According to PBE, W₃MoO₁₂ (tungsten molybdenum oxide) (P4) (+0.75% biaxial strain in the (001) plane) has a volume of 14.4 Å³ per atom.
According to PBE, MoWO₅ (molybdenum tungsten oxide) (I4mm) has a volume of 18.0 Å³ per atom.
According to PBE, YNdO₃ (yttrium neodymium oxide) (P3m1) (at 8 GPa) has a volume of 13.7 Å³ per atom.
According to PBE, Co₄Hf₄Si₇ (cobalt hafnium silicide) (I4/mmm) (+1% biaxial strain in the (001) plane) has a volume of 14.1 Å³ per atom.
According to SevenNet-l3i5+D3(BJ) (machine-learned potential), ZrTiS₄ (zirconium titanium sulfide) (P3̄m1) has a volume of 20.0 Å³ per atom.
According to PET-OMAD-S (machine-learned potential), SnSi₇C₈ (P3m1) has a volume of 11.0 Å³ per atom.
At the PET-MAD-S 1.6 (machine-learned potential) level, 2H-ZnSe (-0.75% biaxial strain in the (0001) plane) shows a volume of 22.5 Å³ per atom. Experimentally, unstrained ZnSe (P63mc) has a volume of 22.39 Å³/atom (diffraction).
At the SevenNet-l3i5 (machine-learned potential) level, Gd₂SeTe (R3̄m) shows a volume of 27.6 Å³ per atom.